Al4GaP4As (Imm2)
functional: PET-OMat-S (machine-learned potential)
volume: 21.4 Å³/atom

InAl4Sb5 (Imm2)
functional: DFT (r2SCAN)
volume: 30.5 Å³/atom

CdAlB4 (Immm)
functional: DFT (PBEsol)
volume: 9.7 Å³/atom

MgZn4O5 (I4/m)
functional: DFT (PBEsol)
volume: 9.6 Å³/atom

lithium oxide (Li2O) (Pnma), +0.5% strain applied along the [010] axis
functional: PET-OMat-S (machine-learned potential)
volume: 7.9 Å³/atom
measured: unstrained Li2O (Fm-3m): volume = 8.23 Å³/atom (diffraction)

cubic indium phosphide (F-43m)
functional: TM
volume: 25.4 Å³/atom
measured: volume = 25.03 Å³/atom (diffraction)

ZrScAg2Ga2 (C2/m)
functional: HISS
volume: 18.5 Å³/atom

scandium(III) sulfide (Sc2S3) (C2/m)
functional: DFT (r2SCAN)
volume: 21.3 Å³/atom

EuNi3 (R-3m)
functional: PBEsol+U
volume: 17.0 Å³/atom

zinc-blende aluminum phosphide, +0.5% isotropic strain within the (110) plane
functional: WC
volume: 20.6 Å³/atom

ZrNbAlC (P-3m1)
functional: DFT (PBEsol)
volume: 15.6 Å³/atom

In2Ga2AsP2Sb (P2), under an applied pressure of 1.5 GPa
functional: DFT (PBEsol)
volume: 24.8 Å³/atom

Pb3CdTe4 (Pmmm), +2% isotropic strain within the (001) plane
functional: hybrid DFT (HSE06)
volume: 33.8 Å³/atom

Ir4Bi4Se3S (R3)
functional: DFT (PBEsol)
volume: 20.4 Å³/atom

AlNb4 (C2/m)
functional: PET-OMat-S (machine-learned potential)
volume: 17.9 Å³/atom

NaYSeTe (I212121), -1.6% isotropic strain within the (001) plane
functional: DFT (PBEsol)
remark: doubtful: it relaxed to a cell whose proportions differ from the given one's by over 8%
volume: 31.4 Å³/atom